Computed values

PET-OMat-S (machine-learned potential) run on In5GaNAs5 (No. 8), under uniaxial strain of +1.5% in the [001] direction finished: volume = 26.1 Å³ per atom
LDA run on Mn3Pt (No. 194), under uniaxial strain of +1.5% in the [1-100] direction finished: volume = 11.3 Å³ per atom [observed: unstrained Mn3Pt (Pm-3m): volume 14.08 Å³/atom (diffraction)]
MACE-MPA-0 (machine-learned potential) run on ordered Hf0.5Zr0.5Mo2 (No. 216), at 10 GPa finished: volume = 17.3 Å³ per atom
LDA run on ordered YSc1.5Al0.5N3 (No. 156), under biaxial strain of +1% in the (0001) plane finished: volume = 11.6 Å³ per atom
MEAM (force field) run on Co15Al4 (No. 123), under biaxial strain of -2% in the (001) plane finished: volume = 11.8 Å³ per atom
r2SCAN+D3(BJ) run on ordered Ga0.5Al0.5As (No. 8) finished: volume = 22.5 Å³ per atom
WC run on T′-phase lanthanum copper oxide finished: volume = 14.1 Å³ per atom [observed: La2CuO4 (Cmce): volume 13.58 Å³/atom (diffraction)]
rev-vdW-DF2 run on GeBi4Te7 (No. 164), under biaxial strain of -3% in the (0001) plane finished: volume = 32.7 Å³ per atom
EAM (force field) run on Fe7Co5Ni2 (No. 10), under uniaxial strain of +2% in the [001] direction finished: volume = 11.4 Å³ per atom
GGA-PBEsol run on cubic SrVO3 (No. 221), under biaxial strain of -0.5% in the (111) plane finished: volume = 11.0 Å³ per atom [observed: unstrained SrVO3 (Pm-3m): volume 11.33 Å³/atom (diffraction)]
GGA-PBE run on TaNbN2 (P-6m2) finished: volume = 10.9 Å³ per atom
GGA-PBE run on TiMoC2 (No. 166) finished: volume = 10.2 Å³ per atom